Calculated properties

With PET-OMAD-S (machine-learned potential), we obtain for rock-salt lead selenide a volume per atom of 28.4 Å³ per atom. Measurements on it find a volume of 28.45 Å³/atom (120 K, diffraction).